Computed values

When BiSF (space group #156) is calculated with r2SCAN+D3(BJ), the cell parameter a is 4.009 angstrom, the ρ_calc is 7.160 g/cc and the average nearest-neighbour interatomic distance is 2.531 angstrom.

When Mo3PtS7Te (space group #6) (+1.2% uniaxial strain parallel to [100]) is calculated with r2SCAN+D3(BJ), the cell parameter a is 5.718 angstrom, the lattice parameter b is 3.305 angstrom, the unit cell dimension c is 12.73 angstrom, the ρ_calc is 5.794 g/cc, the average nearest-neighbour interatomic distance is 2.406 angstrom and the minimum distance from Te to its nearest neighbors is 2.716 angstrom.

When HfSn2PtSe8 (space group #10) is calculated with r2SCAN+D3(BJ), the cell parameter a is 6.178 angstrom, the lattice parameter b is 7.465 angstrom, the unit cell dimension c is 6.575 angstrom, the ρ_calc is 6.806 g/cc, the average nearest-neighbour interatomic distance is 2.597 angstrom and the angle β between the conventional lattice vectors a and c is 90.35 °.

We ran r2SCAN on TiSi3NbC5 (space group #156) (-0.5% uniaxial strain parallel to [0001]) and found that its cell parameter a is 3.187 angstrom, its unit cell dimension c is 13.24 angstrom, its ρ_calc is 4.064 g/cc, its average nearest-neighbour interatomic distance is 1.927 angstrom, its minimum distance from Nb to its nearest neighbors is 2.017 angstrom and its longest Nb bond length in the first coordination shell is 2.165 angstrom.

When CoPd2 (space group #63) (parallel spins) is calculated with PBEsol, the cell parameter a is 3.744 angstrom, the lattice parameter b is 11.30 angstrom, the unit cell dimension c is 3.797 angstrom, the ρ_calc is 11.23 g/cc and the average nearest-neighbour interatomic distance is 2.607 angstrom.

We ran r2SCAN on Ni2Cu4Al9 (space group #164) and found that its cell parameter a is 4.085 angstrom, its unit cell dimension c is 14.68 angstrom, its ρ_calc is 4.808 g/cc and its average nearest-neighbour interatomic distance is 2.421 angstrom.

When SrIrRhO6 (space group P312) is calculated with r2SCAN, the cell parameter a is 5.253 angstrom, the unit cell dimension c is 5.238 angstrom, the ρ_calc is 6.350 g/cc and the average nearest-neighbour interatomic distance is 2.008 angstrom.

We ran r2SCAN on ScRh3B (space group #221) and found that its cell parameter a is 4.092 angstrom, its ρ_calc is 8.836 g/cc and its average nearest-neighbour interatomic distance is 2.215 angstrom. Measurements on ScRh3B (Pm-3m) find a = 4.08 Å (powder).

When VFe2Pt2 (space group #12) (+2% uniaxial strain parallel to [010]) is calculated with PBEsol (remark: doubtful), the cell parameter a is 8.262 angstrom, the lattice parameter b is 3.803 angstrom, the unit cell dimension c is 5.888 angstrom, the ρ_calc is 13.91 g/cc, the average nearest-neighbour interatomic distance is 2.602 angstrom and the minimum distance from Fe to its nearest neighbors is 2.599 angstrom.

When MnFeCo2Ni4 (space group Pmm2) (-4.5% biaxial strain in the (001) plane) is calculated with r2SCAN, the cell parameter a is 3.352 angstrom, the lattice parameter b is 3.406 angstrom, the unit cell dimension c is 7.503 angstrom, the ρ_calc is 8.982 g/cc, the average nearest-neighbour interatomic distance is 2.390 angstrom and the minimum distance from Mn to its nearest neighbors is 2.390 angstrom.

When tetragonal zircon BiVO4 (space group I41/amd) (+1.5% uniaxial strain along [001]) is calculated with HSE06, the cell parameter a is 7.272 angstrom, the unit cell dimension c is 6.516 angstrom, the ρ_calc is 6.245 g/cc, the average nearest-neighbour interatomic distance is 1.820 angstrom, the minimum distance from V to its nearest neighbors is 1.707 angstrom and the longest V bond length in the first coordination shell is 1.707 angstrom. In the lab, unstrained BiVO4 (dreyerite, I41/amd) shows a density of 6.25 g/cm³ (X-ray). In the lab, unstrained BiVO4 (dreyerite, zircon type, I41/amd) shows a = 7.303 Å (single crystal, X-ray diffraction).

When SnGeSeTe (space group R3m) (+2% uniaxial strain along [0001]) is calculated with r2SCAN+rVV10, the cell parameter a is 4.171 angstrom, the unit cell dimension c is 43.95 angstrom, the ρ_calc is 5.986 g/cc, the average nearest-neighbour interatomic distance is 2.829 angstrom, the minimum distance from Te to its nearest neighbors is 2.826 angstrom and the longest Te bond length in the first coordination shell is 3.371 angstrom.

When Ag3Cu5 (space group P2/m) (-1.5% biaxial strain in the (001) plane) is calculated with r2SCAN, the cell parameter a is 5.349 angstrom, the lattice parameter b is 2.691 angstrom, the unit cell dimension c is 7.628 angstrom, the ρ_calc is 9.702 g/cc, the average nearest-neighbour interatomic distance is 2.622 angstrom and the minimum distance from Ag to its nearest neighbors is 2.622 angstrom.

We ran r2SCAN on wurtz-stannite MgCu2SiSe4 (+3% isotropic strain within the (010) plane) and found that its cell parameter a is 8.187 angstrom, its lattice parameter b is 6.607 angstrom, its unit cell dimension c is 6.709 angstrom, its ρ_calc is 4.533 g/cc, its average nearest-neighbour interatomic distance is 2.377 angstrom and its minimum distance from Si to its nearest neighbors is 2.295 angstrom. Experimentally, MgCu2SiSe4 (Pmn21) has a = 7.953, b = 6.797, c = 6.507 Å (293 K, diffraction, on the paper's own axes). Experimentally, unstrained MgCu2SiSe4 (orthorhombic, Pmn21) has a density of 4.676 g/cm³ (single crystal, calculated from X-ray cell).

When Cd4Se3Te (space group #8) (-1.2% isotropic strain within the (100) plane) is calculated with r2SCAN, the cell parameter a is 16.41 angstrom, the lattice parameter b is 4.368 angstrom, the unit cell dimension c is 7.544 angstrom, the ρ_calc is 5.628 g/cc, the average nearest-neighbour interatomic distance is 2.671 angstrom and the minimum distance from Se to its nearest neighbors is 2.648 angstrom.

We ran r2SCAN on CuHg2InS4 (space group #8) and found that its cell parameter a is 15.09 angstrom, its lattice parameter b is 4.039 angstrom, its unit cell dimension c is 6.959 angstrom, its ρ_calc is 6.235 g/cc, its average nearest-neighbour interatomic distance is 2.407 angstrom and its angle β between the conventional lattice vectors a and c is 117.3 °.